MgMnO₂ [P4/mmm] | GGA-PBEsol (remark: not the ground state) | DOS within ~0.4 eV of EF 0.257 states/eV per atom | spin polarization near the Fermi level 9.61 % | frequency of the highest optical mode at Γ in the computed cell 483.4 cm⁻¹ | max. atomic spin moment ms 4.127 Bohr magnetons | GH 73.44 GPa | aggregate Young's modulus Y (VRH) 185.5 GPa
thortveitite (Sc2Si2O7) [C2/m], -2.4% biaxial strain in the (001) plane | GGA-PBEsol | mean atomic volume 11 A^3/atom [observed: unstrained Sc2Si2O7 (C2/m): volume 11.47 Å³/atom (diffraction)]
NiPSe₃ [C2/m], +3.6% equibiaxial strain in (001) | r²SCAN+rVV10 (remark: not the ground state) | unit cell dimension a 6.364 angstrom | cell length b 11.02 angstrom | lattice constant c 6.826 angstrom | crystal density 4.761 g/cm3 | average nearest-neighbor distance ⟨dNN⟩ 2.297 angstrom | d_min(Se–first shell) 2.233 angstrom [observed: NiPSe3 (C2/m): a = 6.13, b = 10.617, c = 6.868 Å (295 K, powder X-ray diffraction, on the paper's own axes)]
zinc-blende BP [F-43m], -2% strain applied along the [110] axis | LDA | mean atomic volume 11 A^3/atom [observed: unstrained BP (F-43m): volume 11.77 Å³/atom (diffraction)]
CuAu-ordered GaAlN2 [P-4m2] | r²SCAN | reciprocal of the direction-averaged inverse hole effective mass 0.550 m_0
ScNbSe₄ [C2/m] | GGA-PBEsol | mean atomic volume 27 A^3/atom
Sc2InAl3Sb6 [Pm] | r²SCAN | DOS within ~0.4 eV of EF 0.356 states/eV per atom
Gd2Mn2Si5Ge [Amm2] | HSE03 (remark: doubtful) | mean atomic volume 18 A^3/atom
BiP₃ [R3] | r²SCAN | calculated smallest valence-to-conduction band gap at the same k-point 0.852 eV
AgAlB₄ [P6/mmm] | GGA-PBEsol | DOS within ~0.2 eV of EF 0.144 states/eV per atom
In₃Ga₃NAs₅ [Pmm2] | r²SCAN | crystal density 5.625 g/cm3 | average nearest-neighbor distance ⟨dNN⟩ 2.373 angstrom | unit cell dimension a 4.007 angstrom | cell length b 12.22 angstrom | lattice constant c 5.681 angstrom | average of the 4 shortest interatomic distances from the N site 2.214 angstrom
WNi [P4/mmm] | GGA-PBEsol | Debye temperature from elastic constants 383.0 K
Mg3Zn5Ge4 [P-43m] | HSE | calculated E_gap 0.0 eV
CsErS₂ [R-3m] | r²SCAN (remark: without LO-TO splitting) | highest optical phonon frequency at Γ 269 cm⁻¹
Ag2ZnBr4 [I-4] | r²SCAN | mean atomic volume 29 A^3/atom
YSc₂GaN [P4/mmm] | r²SCAN | mean atomic volume 18 A^3/atom
NbRuCu [P6₃/mmc] | MACE-MPA-0 (machine-learned potential) | E_f 0.0 eV per atom
ZrW₂S₅Se [Cm] | r²SCAN+rVV10 | average of the 6 shortest interatomic distances from the W site 2.473 angstrom
Sc2PN [P4/mmm], at 3 GPa | rVV10 | mean atomic volume 15 A^3/atom
Mg₂PtPd [Cmmm] | GGA-PBEsol | minimum optical phonon frequency ω_min at the Γ point (imaginary modes negative) 57.62 cm⁻¹ | electron-phonon coupling constant λ 0.115 | mean free path of electrons at room temperature 47.26 nm
H₂Mg₂O₃ [P-3m1] | r²SCAN+D3(BJ) | minimum optical phonon frequency ω_min at the Γ point (imaginary modes negative) 153.1 cm⁻¹
Hf₂MnRh [P4/mmm] | HSE | calculated E_gap 0.0 eV
ZrO₂ [Pbca] | r²SCAN | crystal density 5.109 g/cm3 | average nearest-neighbor distance ⟨dNN⟩ 2.057 angstrom | unit cell dimension a 5.553 angstrom | cell length b 9.986 angstrom | lattice constant c 5.779 angstrom | average of the 6 shortest interatomic distances from the Zr site 2.105 angstrom [observed: a = 10.086, b = 5.261, c = 5.091 Å (powder, time-of-flight neutron diffraction, on the paper's own axes); ZrO2 (monoclinic, P21/c): density 5.7 g/cm³ (given as specific gravity)]
VNiSi [P6₃/mmc] | GGA-PBEsol | E_f -0.6 eV per atom